## Mg4NbSO4 (I4/m, #87)
HSE06 results
V/N: 11.3 Å^3/atom

## SrAl2O4 (Ama2, #40)
rigid-ion Morse (force field) results
V/N: 13.5 Å^3/atom
lab value: SrAl2O4 (P21): volume 13.71 Å³/atom (diffraction)

## ordered Sn0.25Si0.75 (R-3m, #166), (0001) in-plane biaxial strain of -1.5%
CHGNet 0.3.0 (machine-learned potential) results
V/N: 23.6 Å^3/atom

## antifluorite Li2Te, (001) in-plane biaxial strain of -1.5%
HSE06 results
V/N: 22.2 Å^3/atom
lab value: unstrained Li2Te (Fm-3m): volume 22.93 Å³/atom (diffraction)

## Li2AgPSe3S (Cm, #8)
PBEsol results
V/N: 21.6 Å^3/atom

## ScZrTaO6 (P42nm, #102), (001) in-plane biaxial strain of -1.2%
r2SCAN results
V/N: 12.0 Å^3/atom

## Nb2CrMn (Fm-3m), -1% uniaxial strain along [001]
SCAN+rVV10 results
V/N: 14.2 Å^3/atom

## MgZn2STeSe (C2, #5)
PBEsol results
V/N: 24.2 Å^3/atom

## Ir3Zn (Cmmm, #65)
r2SCAN results
V/N: 14.0 Å^3/atom

## Cd6Zn2SSe7 (P3m1, #156), (0001) in-plane biaxial strain of +4.5%
HISS results
V/N: 28.0 Å^3/atom

## Y3PBi2 (P-3m1)
HSE06 results
V/N: 28.1 Å^3/atom

## AgTlGeF6 (P312, #149), (0001) in-plane biaxial strain of -1.5%
SevenNet-0 (machine-learned potential) results
V/N: 18.9 Å^3/atom